How well do first-principles methods describe TiFe6Ge6 (P6/mmm)?

### Lattice constant c
| source | value | notes |
|---|---|---|
| PBE | 8.055 Å | calculated |
| experiment | 8.026 Å | powder X-ray diffraction |
| experiment | 7.991 Å | 300 K, powder neutron diffraction |

### Volume
| source | value | notes |
|---|---|---|
| MACE-MPA-0 (machine-learned potential) | 13.49 Å³/atom | calculated |
| PET-OMat-S (machine-learned potential) | 13.46 Å³/atom | calculated |
| r²SCAN | 13.58 Å³/atom | calculated |
| PBE | 13.54 Å³/atom | calculated |
| experiment | 13.37 Å³/atom | diffraction |

### Lattice constant a
| source | value | notes |
|---|---|---|
| PBE | 5.023 Å | calculated |
| experiment | 5.024 Å | Fe3Mn4Ge6 type, polycrystal, X-ray diffraction |
| experiment | 5.012 Å | diffraction |